Calculations on Bi8Te9 in R-3m with r2SCAN+rVV10 yield a calculated band gap of 0.00 eV.

Calculations on BaSiSr in Pnma with DFT-r2SCAN yield a density of 3.87 g/cm³, an energy above competing phases of -20 meV/atom and a cohesive energy of 3.31 eV/atom.

Calculations on alpha-NiS in P63/mmc with r2SCAN+rVV10 yield a volume of 13.9 Å³ per atom. Experiment gives it a volume of 13.71 Å³/atom (300 K, diffraction).

Calculations on GdZn2 in P6/mmm with DFT-PBE yield a volume of 20.8 Å³ per atom.

With DFT-r2SCAN, we obtain for O2Te in P3121 an electronic permittivity by r2SCAN of 4.59. When O2Te (alpha, tetragonal paratellurite, P41212) is measured, the electronic permittivity is 5.38 (single crystal, along c, 300 K, FT-IR reflectance).

With DFT-r2SCAN, we obtain for Be2CdNi2 in I4/mmm (spin-restricted) a bulk modulus of 148 GPa.

Calculations on boron subarsenide (AsB6) with diffusion Monte Carlo on cohesion (with LDA's fixed nodes) yield a cohesive energy by diffusion Monte Carlo of 5.83 eV per atom.

With DFT-r2SCAN, we obtain for CaGeN in P4/nmm a calculated band gap of 0.00 eV.

Calculations on BiI6Li2Y in P21/m with PET-MAD, harmonic (on a structure that the potential relaxed and DFT didn't) yield a lowest optical phonon at Γ (negative if imaginary) by a learned potential of 17 cm⁻¹, a highest phonon at Γ without the LO shift by a learned potential of 313 cm⁻¹, a lowest phonon among the waves that double the cell (negative if imaginary) by a learned potential of 10 cm⁻¹, a most imaginary phonon (negative, or 0 if there is none) by a learned potential of 0 cm⁻¹, a top of the phonon spectrum by a learned potential of 334 cm⁻¹ and a mean phonon frequency by a learned potential of 106 cm⁻¹.

Calculations on CdCs4Sb2 in P63/mmc with DFT-PBE yield a density of 3.60 g/cm³, an energy above competing phases of 41 meV/atom and a cohesive energy of 1.70 eV/atom.

Calculations on LiO6SbU in R3 with DFT-r2SCAN yield a density of 6.72 g/cm³, an energy above competing phases of 45 meV/atom and a cohesive energy of 5.37 eV/atom.

With DFT-r2SCAN, we obtain for AlSbSrTe4 in P21 a calculated least direct gap of 1.38 eV.